DFT results

With HSE06 fit to orders, we obtain for orthorhombic tin vanadium oxide SnVO4 in Cmmm, No. 65 (transition: Curie) a TC^MFA (HSE06 total-energy mapping) of 38 K, a HSE06 Weiss constant from a fit to ordered spin states of 38 K, a magnon bandwidth from HSE06 energy mapping of 46 meV and a spin stiffness D (HSE06, fit to magnetic orderings) of 8 meV Å².

With HSE06 fit to orders, we obtain for calcite-type vanadium(III) borate in R-3c, No. 167 (transition: Curie) a TC^MFA (HSE06 total-energy mapping) of 38 K, a HSE06 Weiss constant from a fit to ordered spin states of 38 K, a magnon bandwidth from HSE06 energy mapping of 22 meV and a spin stiffness D (HSE06, fit to magnetic orderings) of 19 meV Å².

When VO2 (phase not stated) is measured, the Curie-Weiss temperature is -629 K (metallic phase above 340 K, magnetic susceptibility). With HSE06 fit to orders, we obtain for VO2 in C2 (transition: Curie) a TC^MFA (HSE06 total-energy mapping) of 77 K, a HSE06 Weiss constant from a fit to ordered spin states of 76 K, a magnon bandwidth from HSE06 energy mapping of 73 meV and a spin stiffness D (HSE06, fit to magnetic orderings) of 34 meV Å².

Experimentally, La2LiMoO6 (P21/c) has a Curie-Weiss temperature of -45 K (from the Curie regime above about 150 K, from the magnetic susceptibility). With HSE06 fit to orders, we obtain for double perovskite La2LiMoO6 (transition: Curie) a TC^MFA (HSE06 total-energy mapping) of 6 K, a HSE06 Weiss constant from a fit to ordered spin states of 6 K, a magnon bandwidth from HSE06 energy mapping of 6 meV and a spin stiffness D (HSE06, fit to magnetic orderings) of 11 meV Å².